Simulation summary

Q: What does r²SCAN give for the (010) surface plane of monoclinic strontium tin sulfide SrSnS2 in P21/m, No. 11 (thickness t = 6.2 Å) (remark: doubtful: it includes the strain energy of another functional's geometry)?
A: The E_surf is 0.67 J/m^2.

Task: estimate the r²SCAN result for monoclinic intermetallic V2Au in C2/m, No. 12.
Answer: theoretical bandgap energy 0.00 eV

Q: What does PET-OMat-S (machine-learned potential) give for tetragonal intermetallic U4Ir4TlIn in P4/m, No. 83?
A: The shear sound speed (polycrystalline) is 1.619 km/s and the Debye temperature from elastic constants is 196.7 K.

When In4Sn3O12 (rhombohedral, fluorite-related, R-3) is measured, the density is 7.3 g/cm³ (theoretical (X-ray) density).
Q: What does r²SCAN give for In4Sn3O12 in P1?
A: The cell length a is 6.197 Å, the cell length b is 6.252 Å, the unit cell dimension c is 6.284 Å, the ρ_calc is 7.202 g cm⁻³, the mean nearest-neighbour distance is 2.074 Å and the Sn–neighbour distance averaged over the 6 closest atoms is 2.098 Å.

Task: estimate the HSE result for Ca substituting for Lu in FrLuS2 in P63/mmc (1 in 8) (remark: doubtful: the k-mesh, or the interpolation on it, may be too coarse).
Answer: theoretical widest band gap in the vicinity of the Fermi level 2.746 eV, total magnetic moment per cell 0.500 Bohr magnetons and highest spin magnetic moment among all atomic sites 0.068 Bohr magnetons

Task: estimate the r2SCAN+rVV10 result for the (010) surface plane of orthorhombic intermetallic NiIn2 in Fddd, No. 70 (thickness t = 7.0 Å).
Answer: E_surf 1.07 J/m^2

Q: What does r²SCAN give for Fe_Ga^{×} (next to 5 Fe, 5 Ga and 2 Sc) in orthorhombic intermetallic ScFe5Ga7 in Imm2, No. 44 (26-atom supercell, referenced to the pure elements)?
A: The defect formation energy is 0.29 eV.

Q: What does optPBE-vdW give for Ba2LaAcO4I2 in Amm2?
A: The atomic volume is 27.1 Å³ per atom.

Q: What does PET-MAD-S 1.6 (machine-learned potential) give for orthorhombic ordered Ba0.5Sr0.5Al2S4 in C222, No. 21?
A: The ΔE_f is -1.74 eV per atom.

In experiments on PbVO3Cl (Pnma), the band gap is 2.25 eV (powder, diffuse reflectance).
Q: What does r²SCAN give for PbVO3Cl in Pnma?
A: The theoretical widest band gap in the vicinity of the Fermi level is 2.409 eV and the theoretical gap between the highest occupied and lowest unoccupied levels is 2.409 eV.

Q: What does r2SCAN+SOC give for I substituting for Se (site 1 of 2) in ScSe in P63/mmc (1 in 16)?
A: The density of electronic states g(E) within roughly 0.4 eV on either side of the Fermi level is 0.551 states/eV per atom.

Task: estimate the HSE result for orthorhombic tantalum titanium chromium phosphide TaTi2Cr3P3 in Amm2, No. 38.
Answer: ΔE_f -0.70 eV per atom

Task: estimate the r²SCAN result for trigonal strontium calcium oxide Sr2CaO3 in P-3m1, No. 164.
Answer: hole conductivity effective mass (directional harmonic mean) 0.895 m0

Task: estimate the GGA-PBEsol result for the (11-20) surface plane of trigonal thallium chromium osmium oxide TlCrOsO6 in P312, No. 149 (thickness t = 10.2 Å).
Answer: highest spin magnetic moment among all atomic sites 1.678 Bohr magnetons

Task: estimate the r²SCAN result for In_Cd (next to 4 Te) in monoclinic ordered Cd0.4Zn0.6S0.4Te0.6 in Cm, No. 8 (substituted fraction x = 1/6) (remark: doubtful).
Answer: ΔE_sub 0.89 eV

Task: estimate the r²SCAN result for v_Al^{×} (site 2 of 4) in trigonal In2Al4N5As in P3m1, No. 156 (48-atom supercell).
Answer: largest atomic shift in the host crystal 0.315 Å

Task: estimate the PET-MAD-S 1.6 (machine-learned potential) result for v_Pt^{×} (next to 2 Mo and 10 Pt) in hexagonal intermetallic MoPt5 in P-62m, No. 189 (in the platinum-rich limit, using a cell of 36 atoms).
Answer: defect formation energy 1.37 eV

Task: estimate the BEEF-vdW result for rhombohedral intermetallic CoNi2Cu in R-3m, No. 166.
Answer: net magnetization 0.68 μ_B/atom

Task: estimate the HISS result for the (110) surface plane of tetragonal intermetallic Y2PdAg in P4/mmm, No. 123 (thickness t = 9.9 Å).
Answer: theoretical bandgap energy 0.00 eV

Task: estimate the PBEsol+DMFT result for orthorhombic intermetallic Ir3Co in Pmmm, No. 47.
Answer: largest paramagnetic-state d-shell local moment at long times 0.500 Bohr magnetons and max. instantaneous d moment 1.570 Bohr magnetons

Q: What does GGA-PBEsol give for monoclinic intermetallic CePd2Al7In in Cm, No. 8?
A: The density of electronic states g(E) within roughly 0.4 eV on either side of the Fermi level is 0.999 states/eV per atom, the spin polarisation near the Fermi level is 39.75 %, the highest spin magnetic moment among all atomic sites is 0.564 Bohr magnetons and the mixing enthalpy with respect to C2/m CePd2Al8 and C2/m CePd2In8 is 23.93 meV atom⁻¹.

Task: estimate the N12-SX result for the (10-10) surface plane of 2H-copper(I) aluminate (thickness t = 12.3 Å).
Answer: valence band maximum below the vacuum level 5.20 eV

Q: What does GGA-PBEsol give for the (11-20) surface plane of trigonal strontium calcium nitride SrCa2N2 in P-3m1, No. 164 (thickness t = 5.9 Å)?
A: The EA is 2.37 eV.

Task: estimate the HSE result for the (11-20) surface plane of rhombohedral intermetallic Ti2Ir3Sn2 in R3m, No. 160 (thickness t = 6.6 Å).
Answer: density of electronic states g(E) within roughly 0.2 eV on either side of the Fermi level 0.275 states/eV per atom